1. Co2FeGa in Fm-3m: revTPSS net magnetic moment μ 1.3 μB/atom; vs observed: saturation moment per atom = 1.29 μB (at 4.2 or 5 K)
2. ilmenite-type nickel titanium trioxide: LAK (remark: in its own antiferromagnetic order) net magnetic moment μ 0.0 μB/atom; vs observed: saturation moment per atom = 0.446 μB (in a saturating field, 1.5 K, pulsed-field magnetisation)
3. hcp technetium: vdW-DF2 v_L 6.18 km s⁻¹, shear sound velocity 3.31 km s⁻¹, T_D 441 K; vs observed: longitudinal speed of sound = 6220 m/s (hcp, polycrystal, 298 K), transverse speed of sound = 3270 m/s, or 3.27 km/s (hcp, polycrystal, 298 K), Debye temperature = 411 K (A3)
4. szomolnokite (FeSO₄·H₂O) in C2/c: r²SCAN+D3, Reuss's bound, as under hydrostatic pressure (remark: D3 may have made this false) incompressibility 51 GPa; vs observed: bulk modulus = 45 GPa (high-pressure diffraction)
5. V₂CAs in P6₃/mmc: PBE+D3 spin magnetic moment μ_S on the vanadium atom 0.00 μ_B
6. D023 zirconium trialuminide: r²SCAN volume per atom 17 Å³ per atom; vs observed: volume = 17.34 Å³/atom (diffraction)
7. Ca₃Cr₂Si₃O₁₂ garnet: HSEsol a-axis lattice constant 11.904 Å; vs observed: a = 11.996 Å
8. U3Si in I4/mcm: vdW-DF-cx net magnetic moment μ 0.0 μB/atom